At the PBEsol level, a nanosheet of SnPt2SSe5 [Cm] (1 layer thick) (remark: doubtful) shows an electron affinity of 4.51 eV.
According to HSE06@PBE, a (10-10) slab of wurtzite GaP [P63mc] (thickness t = 16.6 Å) has a calculated smallest direct gap of 2.218 eV. Measurements on GaP (P63mc) find a band gap of 2.19 eV (nanostructure, film, 10 K, photoluminescence excitation).
According to PBEsol, a (0001) slab of α-Ti (thickness t = 9.2 Å) has a calculated band gap of 0.00 eV. When bulk Ti (P63/mmc) is measured, the band gap is 0 eV (a metal, no gap).
According to PET-OMat-S (machine-learned potential), OsRuB4 [Pmm2] has a formation energy of -0.24 eV/atom.
According to r2SCAN, NiIrSi2 [Pmn21] has a density of states within about 0.4 eV of the Fermi level of 0.183 states/eV per atom.
At the PBE level, In7Bi [P-6m2] (remark: doubtful: the k-mesh, or the interpolation on it, may be too coarse) shows a density of states within about 0.4 eV of the Fermi level of 0.509 states/eV per atom.
At the r2SCAN level, AlNbN2 [R-3m] shows a volume of 9.5 Å³/atom.
At the r2SCAN level, silicon substituting for aluminum (Si_Al) in YAl2 [Fd-3m] (on 1 of 16 sublattice sites) shows a lattice constant a of 7.823 Å, a mean distance from the doped site to its 6 nearest neighbours of 2.777 Å and a change in volume per atom of -1.056 %.
At the PBE level, ordered Cs3OI0.5Cl0.5 [P-6m2] shows a volume of 41.2 Å³/atom.
According to r2SCAN, a (010) slab of ordered Ga0.5Al0.5As [Cm] (thickness t = 8.0 Å) has a mean distance to the nearest neighbour of 2.421 Å, a distance between the film's outermost nuclei of 6.439 Å and a shortest distance between two atoms of 2.397 Å.
At the optB88-vdW level, a neutral hafnium antisite on the tantalum site (Hf_Ta) in HfTaSi2 [P4/mmm] (relative to the pure elements, supercell of 32 atoms) (remark: doubtful: it includes the strain energy of another functional's geometry) shows a formation energy of -1.31 eV.
According to PET-OMat-S (machine-learned potential), the (110) surface of L10 NiPd [P4/mmm] (9.4 Å film) has a surface energy of 1.77 J/m2.
According to PBEsol+D3(BJ), a sheet of β-GaS [P63/mmc] (4 layers) has an ionization energy of 5.69 eV. In the lab, GaS (P63/mmc) shows an ionisation energy of 6.5 eV.
According to PBEsol, Fe2CoRh [Fm-3m] has a bulk modulus of 221 GPa.
According to PBEsol, ordered Cs0.5Rb0.5MgBr1.5I1.5 [P-6m2] has a formation energy of -1.60 eV/atom.
According to WC, a neutral Bi vacancy in YPtBi [F-43m] (24-atom cell, from the pure elements) (remark: doubtful: it includes the strain energy of another functional's geometry) has a formation energy of 3.37 eV.
According to MACE-MPA-0 (machine-learned potential), GeSc2TeS3 [Imm2] has a highest zone-centre vibration of the computed cell of 324.8 cm⁻¹.
According to PBE, nitrogen substituting for oxygen (N_O) (site 1 of 2) in LiMnNbO4 [P4322] (on 1 of 16 sublattice sites) (remark: doubtful) has a largest spin moment on one atom of 4.380 μB.
At the PBEsol level, ordered InAs0.6Sb0.4 [R3m] shows a lattice constant a of 4.428 Å, a lattice constant c of 54.22 Å, a density of 5.639 g/cm³, a mean distance to the nearest neighbour of 2.671 Å and a shortest distance between two atoms of 2.631 Å.
At the PBEsol level, the (110) surface of PdPtS2 [Pmm2] (6.0 Å film) shows a mean distance to the nearest neighbour of 2.250 Å, a distance between the film's outermost nuclei of 4.443 Å and a shortest distance between two atoms of 2.225 Å.
At the PBEsol level, a (11-20) slab of ordered In0.6Al0.4As [R3m] (thickness t = 6.3 Å) shows an electron affinity of 4.77 eV.
At the PBEsol level, the (110) surface of Heusler LiPd2Ga [Fm-3m] (6.3 Å film) shows a surface energy of 1.23 J/m2.
According to WC, the (10-10) surface of Ge3Si [P63mc] (3.4 Å film, hydrogen-capped) has an ionization energy of 4.83 eV.
At the PBEsol level, carbon substituting for nitrogen (C_N) in Ti4BNS2 [P-3m1] (on 1 of 4 sublattice sites) shows a substitution energy of 1.57 eV.